Within GGA-PBEsol, Co9Mo (P-6m2) is found to have a magnetic moment of 1.3 μ_B/atom.
MnMgO3 (Pm-3m) was studied in GGA-PBEsol, where its cell volume per atom equals 10 Å^3/atom.
ordered Al0.5Ga0.5P (P-4m2) (P-4m2 order with 67% unlike pairs) was studied in GGA-PBE, where its energy per atom referenced to the P-4m2-ordered phase with 22% unlike pairs equals 1.192 meV per atom.
Within GGA-PBEsol, rutile TiO2 (P42/mnm) (-2% biaxial strain in the (001) plane) is found to have a cell volume per atom of 10 Å^3/atom. Experiment gives unstrained TiO2 (P42/mnm) a volume of 10.40 Å³/atom (diffraction).
Within optB88-vdW, ordered Ta0.5Nb0.5N (P-6m2) (-2% uniaxial strain along [0001]) is found to have a cell volume per atom of 11 Å^3/atom.
diantimony trisulfide (R-3m) (+2.4% biaxial strain in the (0001) plane) was studied in HSE, where its calculated min. direct gap equals 0.491 eV. In the lab, unstrained Sb2S3 (Pnma) shows a smallest direct gap of 1.72 eV (single crystal, direct, optical absorption).
Ni2CoRu (Cc) (+2.4% uniaxial strain along [100], other dimensions held) was studied in r²SCAN, where its magnetic moment equals 1.0 μ_B/atom.
Within GGA-PBEsol, cubic tungstia (+1.5% biaxial strain in the (001) plane, other dimensions held) is found to have a calculated energy gap of 0.5 eV. In experiments on unstrained WO3 (γ, monoclinic I), the band gap is 2.6 eV (298 K).
Within revPBE, a two-dimensional crystal of FeTiCl6 is found to have a magnetic moment of 0.5 μ_B/atom.
Within LAK, TiReS2Se2 (P-6m2) (-2.25% biaxial strain in the (0001) plane) is found to have a calculated energy gap of 0.0 eV.
AlIn5N6 (P-4m2) was studied in PET-OMAD-S (machine-learned potential), where its E_f equals -0.2 eV per atom.
Within PET-MAD-S 1.6+D3(BJ) (machine-learned potential), Sn2CdZnO6 (R3) (+2.4% uniaxial strain along [0001]) is found to have an energy relative to the unstrained structure of 3.276 meV per atom and a longitudinal stress in uniaxial tension (+) or compression (−) of 3.610 GPa.
SnSi2O6 (C2/c) (+0.5% biaxial strain in the (100) plane) was studied in rigid-ion Morse (force field), where its energy relative to the unstrained structure equals 0.521 meV per atom and its mean in-plane stress σ_∥ (positive = tensile) equals 1.360 GPa.
Within PBE+U, V9Ag2O19 (C2/m) is found to have a magnetic moment of 0.3 μ_B/atom.
PdCo3Fe4 (P4/mmm) (P4/mmm order with 33% unlike pairs) was studied in MACE-MPA-0 (machine-learned potential), where its total-energy difference E − E(ordered Im-3m) equals -27.71 meV per atom.
Within GFN1-xTB (tight binding), NbMo3S8 (Imm2) (+2.4% biaxial strain in the (010) plane) is found to have a cell volume per atom of 18 Å^3/atom.
Hf3NiSi4 (Pm) (+0.75% biaxial strain in the (010) plane) was studied in GGA-PBEsol, where its a-axis lattice constant equals 5.121 Å, its cell length b equals 3.745 Å, its cell length c equals 6.756 Å, its mass per unit volume equals 9.216 g/cc, its ⟨d_NN⟩ equals 2.470 Å and its shortest bond length from Hf to its first coordination sphere equals 2.614 Å.
Within GGA-PBEsol, VTi6SiC4 (P-6m2) (+3% biaxial strain in the (10-10) plane, other dimensions held) is found to have a density of states within about 0.4 eV of the Fermi energy of 0.544 states/eV per atom, a spin polarization near the Fermi level of 2.68 %, a largest on-site spin moment of 0.844 μ_B and a mean in-plane stress σ_∥ (positive = tensile) of 10.92 GPa.
Within PW91, La4Mn3RuSi4 (Pmm2) (remark: doubtful: it includes the strain energy of another functional's geometry) is found to have an E_f of -0.5 eV per atom.
Within r²SCAN, Zn7S6Se (Imm2) is found to have an effective mass of electrons of 0.18 m0.
V3PtSi4 (Pm) was studied in GGA-PBEsol, where its average V-site bond length (7 nearest neighbors) equals 2.513 Å.
LuAlO3 (R32) (on the lattice of ScAlO3) was studied in MACE-MPA-0 (machine-learned potential) (remark: without LO-TO splitting), where its top zone-centre optical mode equals 742 cm⁻¹.
V2Mo2O11 (R-3m) (-1.5% uniaxial strain along [0001]) was studied in r2SCAN+D3(BJ)-ATM (remark: doubtful), where its reciprocal of the direction-averaged inverse hole effective mass equals 2.080 m0.
V4CN3 (P3m1) (-2.25% uniaxial strain along [11-20]) was studied in GGA-PBE, where its cell volume per atom equals 11 Å^3/atom.
Within rev-vdW-DF2, SnReSe4 (P3m1) (at 4 GPa) is found to have an a-axis lattice constant of 3.633 Å, a cell length c of 11.36 Å, a mass per unit volume of 7.935 g/cc, a ⟨d_NN⟩ of 2.609 Å and an average Re-site bond length (6 nearest neighbors) of 2.543 Å.
Within rSCAN, PbGe7 (P3m1) is found to have a calculated energy gap of 0.0 eV.
CuMgP (Pnma) (+2% biaxial strain in the (100) plane) was studied in GGA-PBEsol (remark: doubtful: the gap is so narrow that the bands may be crossed or inverted), where its calculated energy gap equals 0.0 eV.
Within SevenNet-l3i5 (machine-learned potential), Tl2KAsO4 (I-42m) (remark: without LO-TO splitting) is found to have a top zone-centre optical mode of 715 cm⁻¹.
Within DFT-LDA, Ag2NiMn (P4/mmm) is found to have an E_f of 0.4 eV per atom.
Within PW91, C54-titanium disilicide (+1.2% uniaxial strain along [010]) is found to have a calculated energy gap of 0.0 eV. When unstrained TiSi2 (face-centred orthorhombic, Fddd) is measured, the band gap is 0 eV (a metal, no gap).
Within PET-OMAD-S (machine-learned potential), NiPdSi2 (P2_1/m) (+0.5% biaxial strain in the (001) plane) is found to have a cell volume per atom of 13 Å^3/atom.
Ga8TeSe7 (P3m1) (-0.8% biaxial strain in the (0001) plane) was studied in PBE+D3(BJ), where its cell volume per atom equals 25 Å^3/atom.